First-principles data

trigonal BiSb<sub>5</sub>Se<sub>9</sub> [P31m] by HSE06+D3 → theoretical band gap 0.65 eV
trigonal Nd<sub>2</sub>O<sub>2</sub>S [P-3m1] by HSE06 → theoretical band gap 3.54 eV [measured: optical gap 4.28 eV (at an unstated temperature)]
(100)-oriented tetragonal SnZn<sub>2</sub>Ag<sub>2</sub> surface [P4/mbm], slab thickness = 3.9 Å by vdW-DF3-opt1 → theoretical band gap 0.00 eV
(010)-oriented monoclinic Be<sub>2</sub>MgS<sub>3</sub> surface [Cc], slab thickness = 10.9 Å by GW (G0W0 from PBEsol) → theoretical band gap 5.04 eV